{"compound": "hexagonal WC", "method": "PBEsol", "ab-plane electron-phonon resistivity at 300 K [μΩ·cm]": 11.15, "e-ph resistivity at 300 K (I ∥ c) [μΩ·cm]": 11.21, "e-ph coupling constant": 0.157, "electronic MFP λe (T = 300 K) [nm]": 25.09, "experimental value": "resistivity = 19 μΩ cm, resistivity = 20 μΩ cm (298 K)"}
{"compound": "phi-AgIn2", "space_group": "I4/mcm", "system": "+0.5% biaxial strain in the (001) plane", "method": "PBEsol", "ab-plane electron-phonon resistivity at 300 K [μΩ·cm]": 9.981, "e-ph resistivity at 300 K (I ∥ c) [μΩ·cm]": 11.07, "e-ph coupling constant": 0.625, "electronic MFP λe (T = 300 K) [nm]": 9.672}
{"compound": "In", "space_group": "I4/mmm", "system": "+1.5% biaxial strain in the (001) plane, other dimensions held", "method": "PBEsol", "ab-plane electron-phonon resistivity at 300 K [μΩ·cm]": 9.373, "e-ph resistivity at 300 K (I ∥ c) [μΩ·cm]": 9.753, "e-ph coupling constant": 1.081, "electronic MFP λe (T = 300 K) [nm]": 7.962, "experimental value": "unstrained In (I4/mmm): resistivity = 8.33 μΩ cm (in the basal plane, 298 K), electron–phonon coupling constant = 0.805 (inversion of superconducting tunnelling spectra); unstrained In (tetragonal, I4/mmm): resistivity = 8 μΩ cm (single crystal, along c, 298 K)"}
{"compound": "NbRh", "space_group": "P4/mmm", "method": "PBEsol", "remark": "doubtful", "ab-plane electron-phonon resistivity at 300 K [μΩ·cm]": 15.70, "e-ph resistivity at 300 K (I ∥ c) [μΩ·cm]": 14.29, "e-ph coupling constant": 0.892, "electronic MFP λe (T = 300 K) [nm]": 4.893}
{"compound": "CuAl6", "space_group": "R-3", "system": "on the lattice of AgAl6", "method": "PBEsol", "ab-plane electron-phonon resistivity at 300 K [μΩ·cm]": 7.605, "e-ph resistivity at 300 K (I ∥ c) [μΩ·cm]": 7.533, "e-ph coupling constant": 0.617, "electronic MFP λe (T = 300 K) [nm]": 9.719}
{"compound": "Ti2CSn MAX phase", "method": "PBEsol", "ab-plane electron-phonon resistivity at 300 K [μΩ·cm]": 10.91, "e-ph resistivity at 300 K (I ∥ c) [μΩ·cm]": 25.09, "e-ph coupling constant": 0.248, "electronic MFP λe (T = 300 K) [nm]": 10.56}
{"compound": "TaWGe4", "space_group": "P4/mmm", "method": "PBEsol", "ab-plane electron-phonon resistivity at 300 K [μΩ·cm]": 14.47, "e-ph resistivity at 300 K (I ∥ c) [μΩ·cm]": 36.25, "e-ph coupling constant": 0.231, "electronic MFP λe (T = 300 K) [nm]": 11.33}
{"compound": "D022 TaAl3", "method": "r²SCAN", "remark": "doubtful", "ab-plane electron-phonon resistivity at 300 K [μΩ·cm]": 22.66, "e-ph resistivity at 300 K (I ∥ c) [μΩ·cm]": 23.72, "e-ph coupling constant": 0.107, "electronic MFP λe (T = 300 K) [nm]": 34.14, "experimental value": "resistivity = 141.9 μΩ cm"}
{"compound": "NiAs-type PtSn", "method": "r²SCAN", "ab-plane electron-phonon resistivity at 300 K [μΩ·cm]": 6.169, "e-ph resistivity at 300 K (I ∥ c) [μΩ·cm]": 14.09, "e-ph coupling constant": 0.365, "electronic MFP λe (T = 300 K) [nm]": 14.40}
{"compound": "C15 ZrMo2", "system": "+2.4% biaxial strain in the (001) plane", "method": "r²SCAN", "ab-plane electron-phonon resistivity at 300 K [μΩ·cm]": 13.97, "e-ph resistivity at 300 K (I ∥ c) [μΩ·cm]": 14.24, "e-ph coupling constant": 0.297, "electronic MFP λe (T = 300 K) [nm]": 9.480}
{"compound": "AlB2-type ZrB2", "method": "PBEsol", "ab-plane electron-phonon resistivity at 300 K [μΩ·cm]": 4.494, "e-ph resistivity at 300 K (I ∥ c) [μΩ·cm]": 5.641, "e-ph coupling constant": 0.115, "electronic MFP λe (T = 300 K) [nm]": 50.84, "experimental value": "resistivity = 9.2 μΩ cm (AlB2 type, 293 K), resistivity = 10 μΩ cm (AlB2-type hexagonal, ceramic, 300 K, four-probe ac resistivity)"}
{"compound": "HfZrC2", "space_group": "P4/mmm", "method": "PBEsol", "ab-plane electron-phonon resistivity at 300 K [μΩ·cm]": 15.87, "e-ph resistivity at 300 K (I ∥ c) [μΩ·cm]": 15.66, "e-ph coupling constant": 0.174, "electronic MFP λe (T = 300 K) [nm]": 22.26}
{"compound": "Hf2Pd", "space_group": "I4/mmm", "system": "on the lattice of Hf2Au", "method": "PBEsol", "ab-plane electron-phonon resistivity at 300 K [μΩ·cm]": 31.17, "e-ph resistivity at 300 K (I ∥ c) [μΩ·cm]": 31.36, "e-ph coupling constant": 0.563, "electronic MFP λe (T = 300 K) [nm]": 4.961}
{"compound": "Zr2HfC", "space_group": "P63/mmc", "system": "on the lattice of Zr2RuC", "method": "PBEsol", "ab-plane electron-phonon resistivity at 300 K [μΩ·cm]": 17.15, "e-ph resistivity at 300 K (I ∥ c) [μΩ·cm]": 17.18, "e-ph coupling constant": 0.277, "electronic MFP λe (T = 300 K) [nm]": 10.12}
{"compound": "MoTiN2", "space_group": "P-6m2", "system": "on the lattice of HfTiN2", "method": "PBEsol", "remark": "doubtful", "ab-plane electron-phonon resistivity at 300 K [μΩ·cm]": 70.77, "e-ph resistivity at 300 K (I ∥ c) [μΩ·cm]": 82.60, "e-ph coupling constant": 1.371, "electronic MFP λe (T = 300 K) [nm]": 1.276}
{"compound": "Pd", "space_group": "Fm-3m", "system": "-3% biaxial strain in the (001) plane, other dimensions held", "method": "r²SCAN", "ab-plane electron-phonon resistivity at 300 K [μΩ·cm]": 7.620, "e-ph resistivity at 300 K (I ∥ c) [μΩ·cm]": 7.403, "e-ph coupling constant": 0.361, "electronic MFP λe (T = 300 K) [nm]": 8.863, "experimental value": "unstrained Pd (Fm-3m): resistivity = 10.8 μΩ cm (293 K); unstrained Pd (fcc, Fm-3m): resistivity = 10.2 μΩ cm (298 K)"}
{"compound": "ordered Hf0.5Ti0.5N", "space_group": "P4/mmm", "system": "1 + 1 superlattice", "method": "r²SCAN", "ab-plane electron-phonon resistivity at 300 K [μΩ·cm]": 26.02, "e-ph resistivity at 300 K (I ∥ c) [μΩ·cm]": 21.14, "e-ph coupling constant": 1.060, "electronic MFP λe (T = 300 K) [nm]": 2.870}
{"compound": "Hf2Al", "space_group": "I4/mcm", "system": "on the lattice of Hf2Ni", "method": "PBEsol", "ab-plane electron-phonon resistivity at 300 K [μΩ·cm]": 35.99, "e-ph resistivity at 300 K (I ∥ c) [μΩ·cm]": 26.43, "e-ph coupling constant": 0.529, "electronic MFP λe (T = 300 K) [nm]": 3.676}
{"compound": "W2Mo", "space_group": "P-3m1", "method": "PBEsol", "ab-plane electron-phonon resistivity at 300 K [μΩ·cm]": 5.373, "e-ph resistivity at 300 K (I ∥ c) [μΩ·cm]": 5.224, "e-ph coupling constant": 0.324, "electronic MFP λe (T = 300 K) [nm]": 15.38}
{"compound": "TiZr2N3", "space_group": "P-3m1", "method": "r²SCAN", "ab-plane electron-phonon resistivity at 300 K [μΩ·cm]": 22.54, "e-ph resistivity at 300 K (I ∥ c) [μΩ·cm]": 19.98, "e-ph coupling constant": 0.844, "electronic MFP λe (T = 300 K) [nm]": 3.872}
{"compound": "hcp Y", "space_group": "P63/mmc", "method": "PBEsol", "remark": "doubtful", "ab-plane electron-phonon resistivity at 300 K [μΩ·cm]": 70.97, "experimental value": "resistivity = 72.5 μΩ cm (in the basal plane, 295 K, handbook value)"}
{"compound": "β-LiAl", "space_group": "Fd-3m", "system": "-2% biaxial strain in the (001) plane", "method": "PBEsol", "ab-plane electron-phonon resistivity at 300 K [μΩ·cm]": 32.02, "e-ph resistivity at 300 K (I ∥ c) [μΩ·cm]": 27.74, "e-ph coupling constant": 0.272, "electronic MFP λe (T = 300 K) [nm]": 12.49, "experimental value": "unstrained LiAl (Fd-3m): resistivity = 21 μΩ cm (295 K)"}
{"compound": "CaCu5", "space_group": "P6/mmm", "system": "on the lattice of YCu5", "method": "PBEsol", "ab-plane electron-phonon resistivity at 300 K [μΩ·cm]": 6.732, "e-ph resistivity at 300 K (I ∥ c) [μΩ·cm]": 3.812, "e-ph coupling constant": 0.193, "electronic MFP λe (T = 300 K) [nm]": 17.77}
{"compound": "EuGe2-type CaSi2", "space_group": "P-3m1", "method": "PBEsol", "ab-plane electron-phonon resistivity at 300 K [μΩ·cm]": 18.45, "e-ph resistivity at 300 K (I ∥ c) [μΩ·cm]": 32.35, "e-ph coupling constant": 0.221, "electronic MFP λe (T = 300 K) [nm]": 16.21, "experimental value": "CaSi2 (3-layer polytype, R-3m): resistivity = 33.2 μΩ cm (polycrystal, 273 K); CaSi2 (6-layer polytype, R-3m): resistivity = 63 μΩ cm (single crystal, 295 K)"}
{"compound": "epsilon-TiH2", "system": "at 2.5 GPa", "method": "r²SCAN", "ab-plane electron-phonon resistivity at 300 K [μΩ·cm]": 21.32, "e-ph resistivity at 300 K (I ∥ c) [μΩ·cm]": 19.78, "e-ph coupling constant": 0.233, "electronic MFP λe (T = 300 K) [nm]": 8.406, "experimental value": "TiH2 (Fm-3m) at ambient pressure: resistivity = 71 μΩ cm (polycrystal, 298 K, AC impedance at 10 Hz)"}
{"compound": "AgAl3", "space_group": "I4/mmm", "method": "PBEsol", "ab-plane electron-phonon resistivity at 300 K [μΩ·cm]": 6.197, "e-ph resistivity at 300 K (I ∥ c) [μΩ·cm]": 6.797, "e-ph coupling constant": 0.539, "electronic MFP λe (T = 300 K) [nm]": 10.96}
{"compound": "rock salt NbC", "space_group": "Fm-3m", "system": "-0.8% biaxial strain in the (111) plane", "method": "PBEsol", "ab-plane electron-phonon resistivity at 300 K [μΩ·cm]": 16.75, "e-ph resistivity at 300 K (I ∥ c) [μΩ·cm]": 17.32, "e-ph coupling constant": 0.776, "electronic MFP λe (T = 300 K) [nm]": 4.316, "experimental value": "unstrained NbC (Fm-3m): resistivity = 20 μΩ cm; unstrained NbC (NaCl type, Fm-3m): resistivity = 34 μΩ cm, electron–phonon coupling constant = 0.7 (by McMillan's formula, derived from measured Tc and Debye temperature)"}
{"compound": "SrZn5", "space_group": "P6/mmm", "system": "on the lattice of LaZn5", "method": "PBEsol", "ab-plane electron-phonon resistivity at 300 K [μΩ·cm]": 15.78, "e-ph resistivity at 300 K (I ∥ c) [μΩ·cm]": 10.42, "e-ph coupling constant": 0.422, "electronic MFP λe (T = 300 K) [nm]": 9.930}
{"compound": "TiMo2CN2", "space_group": "P-6m2", "method": "r²SCAN", "ab-plane electron-phonon resistivity at 300 K [μΩ·cm]": 22.36, "e-ph resistivity at 300 K (I ∥ c) [μΩ·cm]": 137.1, "e-ph coupling constant": 0.287, "electronic MFP λe (T = 300 K) [nm]": 8.830}
{"compound": "LuAuGe", "space_group": "P63mc", "system": "+4.5% biaxial strain in the (0001) plane, other dimensions held", "method": "PBEsol", "remark": "doubtful", "ab-plane electron-phonon resistivity at 300 K [μΩ·cm]": 52.29, "e-ph resistivity at 300 K (I ∥ c) [μΩ·cm]": 124.6, "e-ph coupling constant": 0.155, "electronic MFP λe (T = 300 K) [nm]": 13.58, "experimental value": "unstrained LuAuGe (P63mc): resistivity = 90 μΩ cm (polycrystal, 300 K)"}
{"compound": "hexagonal ReB2", "space_group": "P63/mmc", "system": "at 8 GPa", "method": "r²SCAN", "ab-plane electron-phonon resistivity at 300 K [μΩ·cm]": 11.56, "e-ph resistivity at 300 K (I ∥ c) [μΩ·cm]": 2.702, "e-ph coupling constant": 0.224, "electronic MFP λe (T = 300 K) [nm]": 19.05}
{"compound": "Ni3Sn", "space_group": "P63/mmc", "method": "PBEsol", "ab-plane electron-phonon resistivity at 300 K [μΩ·cm]": 16.57, "e-ph resistivity at 300 K (I ∥ c) [μΩ·cm]": 6.522, "e-ph coupling constant": 0.148, "electronic MFP λe (T = 300 K) [nm]": 13.03, "experimental value": "resistivity = 6.5 μΩ cm (single crystal, 300 K, resistivity with current along c)"}